compound, space group, system, functional, remark, result, lab value
Y2MoN4, Pnma, (021) face, DFT (r2SCAN), -, surface energy γ 1.63 J m-2, -
Cu3Sc2AlO6, R-3c, -, "r2SCAN, without spin-orbit coupling, over all directions", -, effective mass of electrons 1.93 m_e, -
LaCuZn4, P-6m2, -, DFT (r2SCAN), -, modulus of rigidity 42 GPa; Young's modulus E 110 GPa, -
Tl4MoO5, I-4, start: r²SCAN, GW (G₀W₀@r2SCAN), -, computed energy gap 3.26 eV, -
SiO2, C2/m, -, DFT (r2SCAN), -, clamped-ion permittivity ε_∞ computed with the r2SCAN functional 2.17, SiO2 (amorphous): electronic permittivity = 2.25
Pd7PtIn2Al2, Pm, (100) surface, r2SCAN+rVV10, -, surface energy γ 1.77 J m-2, -
CaZn(CO3)2, P-42_1m, -, an estimate of Ce³⁺'s light (PBEsol ΔSCF and a learned potential's force constants), -, estimated Stokes shift of the Ce³⁺ emission 0.18 eV; estimated PL linewidth of each Ce(III) doublet component at room temperature 187 meV, -
Sc3Ge6SbTe12, P-1, -, a fit to the RPA's screening (on r2SCAN's bands), -, inverse screening length 1.18 Å⁻¹, -
Tl2PuO4, Pbam, -, DFT (r2SCAN), -, bulk elastic modulus 39 GPa, -
double perovskite Ca2AlTaO6, -, "(001) face, against: SiC", DFT (r2SCAN), from the mean of two faces 1.8 eV apart; about 2.0 eV more on a face of like energy, semilocal ionization energy 5.77 eV; semi-local DFT electron affinity (EA) 1.01 eV, -
ordered Hf0.3125Ti0.6875O2, I-4m2, -, hybrid DFT (HSE06), -, computed energy gap 3.81 eV, -
YBi15O24, Pm, -, DFT (r2SCAN), -, magnetic moment 0.00 μB per atom, -
TlGaF6, R-3, -, hybrid DFT (HSE06), -, computed energy gap 5.02 eV, -
C3HB2N2, P-3m1, -, r2SCAN+rVV10, -, bulk elastic modulus 139 GPa, -
ZrPt5Al, C2/m, (601) face, DFT (PBEsol), -, work function Φ 4.32 eV, -
YHf4N6, Cmcm, -, DFT (r2SCAN), -, mean atomic volume 12.4 Å3/atom, -